Q: What does rev-vdW-DF2 give for SnHfMoS6 (tin hafnium molybdenum sulfide) in P3m1?
A: The volume is 20.7 Å³ per atom.

Task: estimate the PBEsol+D3(BJ) result for Na2SrSe2 (sodium strontium selenide) in P-3m1 (+1% biaxial strain in the (11-20) plane).
Answer: volume 26.2 Å³ per atom

Q: What does DFT-PBEsol give for intermetallic NbWFe2Co8 in P-4m2 (+0.75% biaxial strain in the (100) plane)?
A: The volume is 11.5 Å³ per atom.

Q: What does DFT-HSE06 give for Sc5HfN5 in C2/m (at 6 GPa)?
A: The volume is 12.1 Å³ per atom.

Task: estimate the DFT-r2SCAN result for intermetallic TaIr2 in Fd-3m.
Answer: volume 15.9 Å³ per atom

Task: estimate the DFT-HSE06 result for MgAgCl3 (magnesium silver chloride) in P-31m (remark: doubtful: it relaxed to a cell whose proportions differ from the given one's by over 8%).
Answer: volume 25.4 Å³ per atom

Q: What does PET-MAD-S 1.6 (machine-learned potential) give for Ag2PdO2 in Immm (-1% biaxial strain in the (010) plane)?
A: The volume is 13.5 Å³ per atom.
When unstrained Ag2PdO2 (Immm) is measured, the volume is 13.56 Å³/atom (diffraction).

Task: estimate the PET-OMat-S (machine-learned potential) result for AuPd3 in Cmmm.
Answer: volume 15.9 Å³ per atom

Task: estimate the PET-OMat-S (machine-learned potential) result for LaLu3As4 in Cmmm.
Answer: volume 24.8 Å³ per atom

Task: estimate the PET-OMat-S (machine-learned potential) result for In3GaS4Te2 in Cm (at 1.5 GPa).
Answer: volume 28.7 Å³ per atom

Q: What does DFT-r2SCAN give for SnS in P63/mmc?
A: The volume is 24.8 Å³ per atom.
Experimentally, SnS (Pnma) has a volume of 24.31 Å³/atom (diffraction).

Task: estimate the DFT-PBEsol result for Y6As2SbBi3 in C2/m (-4.5% uniaxial strain along [100]).
Answer: volume 26.9 Å³ per atom

Task: estimate the MS1 result for intermetallic Nb3In in P6_3/mmc.
Answer: volume 18.7 Å³ per atom
In experiments on Nb3In (Pm-3n), the volume is 18.64 Å³/atom (diffraction).

Task: estimate the SevenNet-l3i5 (machine-learned potential) result for intermetallic NdIrInGa4 in P4/mmm.
Answer: volume 20.0 Å³ per atom

Q: What does SG4 give for ordered In0.8Al0.2N in Cm?
A: The volume is 14.3 Å³ per atom.

Task: estimate the r2SCAN+SOC result for Ni4Au2CuAgPb8 in C2/m.
Answer: volume 21.1 Å³ per atom

Q: What does DFT (LDA) give for intermetallic RuFeZn4 in Pmmm?
A: The volume is 12.4 Å³ per atom.

Q: What does MACE-MPA-0 (machine-learned potential) give for YFeO3 in Imma?
A: The volume is 12.0 Å³ per atom.
Measurements on YFeO3 (Pnma) find a volume of 11.19 Å³/atom (diffraction).

Task: estimate the DFT-PBEsol result for Y4N2STe2 in C2/m (+1.6% uniaxial strain along [001]).
Answer: volume 23.5 Å³ per atom

Q: What does DFT-HSE06 give for ordered Mg0.6Zn0.4S0.2Te0.8 in R3m?
A: The volume is 29.7 Å³ per atom.

Q: What does PET-OMat-S (machine-learned potential) give for LiBa2CuP2 (lithium barium copper phosphide) in P-6m2?
A: The volume is 24.6 Å³ per atom.

Q: What does rMS-RPBEl give for ordered In0.75Ga0.25P0.25As0.75 in P3m1 (+1.5% biaxial strain in the (0001) plane)?
A: The volume is 27.6 Å³ per atom.

Q: What does vdW-DF-cx give for In3S4 (indium sulfide) in Cmmm (-3% uniaxial strain along [010])?
A: The volume is 22.6 Å³ per atom.
Experiment gives unstrained In3S4 (Fd-3m) a volume of 22.02 Å³/atom (diffraction).

Task: estimate the PET-OMat-S (machine-learned potential) result for MgK2SiSe4 in I-42m.
Answer: volume 32.4 Å³ per atom

Task: estimate the DFT-HSE06 result for intermetallic MnPt5Zn4 in P4/mmm.
Answer: volume 14.5 Å³ per atom

Task: estimate the DFT-r2SCAN result for Pb2BiTaO6 (lead bismuth tantalum oxide) in P4/mmm (at 2 GPa).
Answer: volume 15.0 Å³ per atom

Task: estimate the DFT-PBEsol result for BaCaCdSb2 (barium calcium cadmium antimonide) in Cmc2_1 (+1% uniaxial strain along [100]).
Answer: volume 32.1 Å³ per atom

Q: What does DFT-PBEsol give for intermetallic NbRu4Al3 in Cmmm?
A: The volume is 13.8 Å³ per atom.

Q: What does MS-B86bl give for Ba4Fe in Pm-3m?
A: The volume is 55.5 Å³ per atom.

Q: What does DFT-PBEsol give for CdMnS2 (cadmium manganese sulfide) in R3m (remark: not the ground state)?
A: The volume is 22.9 Å³ per atom.

Q: What does r2SCAN+SOC give for MoFeIr2 in P4/mmm (-2.4% uniaxial strain along [001])?
A: The volume is 13.4 Å³ per atom.

Q: What does DFT-r2SCAN give for ordered CdS0.75Te0.25 in Pm?
A: The volume is 27.6 Å³ per atom.